CdZnF4 [Cmmm], at 12 GPa by DFT (PBEsol) (remark: without LO-TO splitting) -> ω<sub>max</sub>(Γ) 572 1/cm
hexagonal Co<sub>3</sub>Cu [No. 187] by PET-OMat-S (machine-learned potential) (remark: without LO-TO splitting) -> ω<sub>max</sub>(Γ) 277 1/cm
cubic PbSrTi<sub>2</sub>O<sub>6</sub> [No. 225], in the unit cell of BaSrTi<sub>2</sub>O<sub>6</sub> by DFT (PBEsol) (remark: without LO-TO splitting) -> ω<sub>max</sub>(Γ) 781 1/cm
rhombohedral CuAlTi<sub>2</sub>O<sub>6</sub> [No. 146] by r2SCAN+D3(BJ)-ATM (remark: without LO-TO splitting) -> ω<sub>max</sub>(Γ) 733 1/cm
monoclinic MgSn<sub>3</sub>O<sub>4</sub> [No. 8], uniaxial strain ∥ [001]: +2.4% by r2SCAN+rVV10 (remark: without LO-TO splitting) -> ω<sub>max</sub>(Γ) 592 1/cm
tetragonal LiLaAg<sub>2</sub> [No. 123] by DFT (PBE) (remark: without LO-TO splitting) -> ω<sub>max</sub>(Γ) 204 1/cm
tetragonal NbP [No. 109] by PET-OMat-S (machine-learned potential) (remark: without LO-TO splitting) -> ω<sub>max</sub>(Γ) 366 1/cm [experimental value: highest zone-centre phonon = 391 cm⁻¹ (single crystal, Raman at room temperature)]
cubic ordered Ba<sub>0.5</sub>Ca<sub>0.5</sub>ZrO<sub>3</sub> [No. 225] by SevenNet-0 (machine-learned potential) (remark: without LO-TO splitting) -> ω<sub>max</sub>(Γ) 817 1/cm
wurtzite GaP, biaxial ε<sub>∥</sub> = +2%, (10-10) plane by GFN1-xTB (tight binding) (remark: without LO-TO splitting) -> ω<sub>max</sub>(Γ) 298 1/cm [experimental value: unstrained GaP (zinc blende, F-43m): highest zone-centre phonon = 367.3 cm⁻¹ (300 K, Raman scattering)]
Nb4Te3 [R-3m] by PET-OMat-S (machine-learned potential) (remark: without LO-TO splitting) -> ω<sub>max</sub>(Γ) 220 1/cm
trigonal W<sub>2</sub>Mo [No. 164], biaxial ε<sub>∥</sub> = +1.5%, (0001) plane by DFT (PBE) (remark: without LO-TO splitting) -> ω<sub>max</sub>(Γ) 213 1/cm
hexagonal CoNi<sub>4</sub>Pd<sub>5</sub> [No. 187] by PET-OMat-S (machine-learned potential) (remark: without LO-TO splitting) -> ω<sub>max</sub>(Γ) 246 1/cm
B20 CoSi by PET-OMAD-S (machine-learned potential) (remark: without LO-TO splitting) -> ω<sub>max</sub>(Γ) 434 1/cm [experimental value: highest zone-centre phonon = 420 cm⁻¹ (single crystal, infrared reflectivity)]
GaBP2 [P3m1], -1% uniaxial strain along [0001] by DFT (PBE) (remark: without LO-TO splitting) -> ω<sub>max</sub>(Γ) 708 1/cm
orthorhombic K<sub>2</sub>AuAs [No. 63] by DFT (PBEsol) (remark: without LO-TO splitting) -> ω<sub>max</sub>(Γ) 216 1/cm
tetragonal Sr<sub>2</sub>MgWO<sub>6</sub> [No. 87] by DFT (PBE) (remark: without LO-TO splitting) -> ω<sub>max</sub>(Γ) 812 1/cm [experimental value: highest zone-centre phonon = 857 cm⁻¹ (powder, Raman)]
orthorhombic ordered Ba<sub>0.5</sub>Sr<sub>0.5</sub>ZrO<sub>3</sub> [No. 25] by MACE-MPA-0 (machine-learned potential) (remark: without LO-TO splitting) -> ω<sub>max</sub>(Γ) 746 1/cm
Sc2InN3 [P-3m1], -1.2% biaxial strain in the (0001) plane by PET-MAD-S 1.6 (machine-learned potential) (remark: without LO-TO splitting) -> ω<sub>max</sub>(Γ) 668 1/cm
rhombohedral CdSnO<sub>3</sub> [No. 155] by SevenNet-0 (machine-learned potential) (remark: without LO-TO splitting) -> ω<sub>max</sub>(Γ) 586 1/cm
InSb, at 4 GPa by PET-OMat-S+D3(BJ) (machine-learned potential) (remark: without LO-TO splitting) -> ω<sub>max</sub>(Γ) 189 1/cm [experimental value: InSb (zinc blende, F-43m) at ambient pressure: highest zone-centre phonon = 180 cm⁻¹ (Raman spectroscopy)]
open-framework Si (Si24), biaxial ε<sub>∥</sub> = -2.25%, (001) plane by DFT (PBE) (remark: without LO-TO splitting) -> ω<sub>max</sub>(Γ) 546 1/cm [experimental value: unstrained Si (Fd-3m): highest zone-centre phonon = 520.9 cm⁻¹ (Raman)]
C, sheet, uniaxial ΔL/L<sub>0</sub> = -1% along the in-plane direction orthogonal to a shortest lattice vector by DFT (PBE) (remark: doubtful: the k-mesh, or the interpolation on it, may be too coarse; without LO-TO splitting) -> ω<sub>max</sub>(Γ) 1606 1/cm
monoclinic TaNbO<sub>5</sub> [No. 6], biaxial ε<sub>∥</sub> = +1.2%, (001) plane by PET-OMAD-S (machine-learned potential) (remark: without LO-TO splitting) -> ω<sub>max</sub>(Γ) 795 1/cm
cubic Y<sub>4</sub>ZnP<sub>4</sub>O [No. 215] by SevenNet-0 (machine-learned potential) (remark: without LO-TO splitting) -> ω<sub>max</sub>(Γ) 475 1/cm
orthorhombic Li<sub>2</sub>HOI [No. 62] by DFT (PBE) (remark: without LO-TO splitting) -> ω<sub>max</sub>(Γ) 3563 1/cm
cubic ReO<sub>3</sub>, biaxial ε<sub>∥</sub> = +0.5%, (110) plane by DFT (PBEsol) (remark: without LO-TO splitting) -> ω<sub>max</sub>(Γ) 718 1/cm
tetragonal ThPt<sub>2</sub>Si<sub>2</sub> [No. 139] by r2SCAN meta-GGA (remark: without LO-TO splitting) -> ω<sub>max</sub>(Γ) 413 1/cm
YTaO4 [P-4m2] by DFT (PBEsol) (remark: without LO-TO splitting) -> ω<sub>max</sub>(Γ) 664 1/cm [experimental value: YTaO4 (C2/c): highest zone-centre phonon = 825 cm⁻¹ (powder, Raman at room temperature)]
hexagonal Na<sub>3</sub>Sb [No. 194], biaxial ε<sub>∥</sub> = +1.6%, (0001) plane by DFT (PBE) (remark: without LO-TO splitting) -> ω<sub>max</sub>(Γ) 194 1/cm
orthorhombic CrNbO<sub>4</sub> [No. 65] by DFT (PBE) (remark: without LO-TO splitting) -> ω<sub>max</sub>(Γ) 702 1/cm
L12 TiPt<sub>3</sub>, biaxial ε<sub>∥</sub> = -1.2%, (001) plane by r2SCAN meta-GGA (remark: without LO-TO splitting) -> ω<sub>max</sub>(Γ) 182 1/cm
tetragonal Cr<sub>2</sub>HfCN<sub>2</sub> [No. 139] by SevenNet-l3i5 (machine-learned potential) (remark: not the ground state; without LO-TO splitting) -> ω<sub>max</sub>(Γ) 766 1/cm